First-principles data

crystal  space group  case  functional  remark  result  measured
U2NiAgSn2  P-6m2  -  PET-OMat-S (machine-learned potential)  -  lowest q = 0 optical phonon frequency ν_opt (minus sign if imaginary) 70.49 cm-1  -
A15 V3Si  -  +0.75% shear strain between [110] and [001]  TM  doubtful: the cell isn't fully relaxed  DOS within ~0.2 eV of EF 1.471 states/eV per atom; E_strained − E_unstrained 0.865 meV atom⁻¹; shear component of the stress tensor 0.531 GPa  -
NiPd7Al8  Cm  -  DFT-PBEsol  -  V/N 15 A^3/atom  -
VMnAl2  P4/mmm  +1.5% biaxial strain in the (001) plane  DFT-HSE06  -  DOS within ~0.2 eV of EF 0.440 states/eV per atom; spin polarization around the Fermi energy -40.00 %; maximum local spin moment 3.318 μB  -
NaLiNb2Se4  P-3m1  -  DFT-PBEsol  -  single-crystal elastic constant C13 37.36 GPa; single-crystal elastic constant C33 111.4 GPa; single-crystal elastic constant C44 41.50 GPa; VRH Poisson's ratio 0.230; longitudinal acoustic velocity (polycrystalline average) 4.754 km s⁻¹; vt (polycrystal) 2.816 km s⁻¹  -
BeHgCdS3  Imm2  -  MACE-MPA-0 (machine-learned potential)  -  E_form -0.5 eV atom⁻¹  -
Al4CO4  Cmc21  +1.5% uniaxial strain along [001]  DFT-PBEsol  doubtful  hole effective mass (harmonic mean over directions) 5.841 m_e  -
CdI2-type FeBr2  -  spins 120° spiral  DFT (LDA)  -  magnetic moment per atom 0.0 μ_B/atom  FeBr2 (P-3m1): saturation moment per atom 1.416 μB (in a saturating field, 4.2 K, magnetization above the metamagnetic transition at 3.15 T)
NaCdI3  R-3  +2% biaxial strain in the (0001) plane, other dimensions held  DFT-PBEsol  doubtful  hole effective mass (harmonic mean over directions) 1.086 m_e  -
Nb5Pt3  P-4m2  -  DFT-r2SCAN  -  calculated energy band gap 0.0 eV  -
Cu4LiAl  C2/m  -  PET-OMAD-S (machine-learned potential)  -  V/N 12 A^3/atom  -
Sr2PtO4  Cmmm  -  DFT-PBEsol  -  lowest q = 0 optical phonon frequency ν_opt (minus sign if imaginary) 84.98 cm-1  -
Y2TiIrSi2  P-4m2  -  PET-OMat-S (machine-learned potential)  -  V/N 19 A^3/atom  -
Cr3Si-type Nb3Rh  -  -  DFT-PBEsol  -  DOS within ~0.2 eV of EF 0.786 states/eV per atom; Voigt–Reuss–Hill shear modulus 92.40 GPa; modulus of elasticity (Hill average) 243.2 GPa; single-crystal elastic constant C11 407.9 GPa; single-crystal elastic constant C12 126.4 GPa; single-crystal elastic constant C44 69.27 GPa  -
TlNiAlF6  P312  +3.6% biaxial strain in the (0001) plane  DFT-HSE06  -  out-of-plane strain ε⊥ for the (0001) orientation -3.360 %  -
C18H10Cl2O2Se2  P-1  -  MACE-MPA-0+D3(BJ) (machine-learned potential)  -  bulk modulus B0 18 GPa  -